Simulation summary

crystal, space group, system, functional, remark, result, measured
SeSn₄Te₃, #221, -, HSE03, doubtful: it includes the strain energy of another functional's geometry, mixing energy relative to SnTe and SnSe in the Fm-3m structure 16.29 meV atom⁻¹, -
AsB₂Sb (11-20), #156, 3.6 Å film, DFT (PBE), -, electron affinity χ 4.3 eV, -
AgP2BiSe6, R-3, -, PBE+D3(BJ), -, unit-cell parameter a 6.638 Å; unit-cell edge length c 38.91 Å; ρ_calc 5.721 g/cm^3; average nearest-neighbor distance ⟨d_NN⟩ 2.336 Å; average layer-to-layer distance 6.486 Å, "a = 6.652, c = 39.615 Å (single crystal, 298 K, single-crystal X-ray diffraction)"
Mo₂NbS₈W, #1, -, DFT (PBEsol), doubtful, electronic DOS in a window of about ±0.4 eV centered on the Fermi energy 0.243 states/eV per atom, -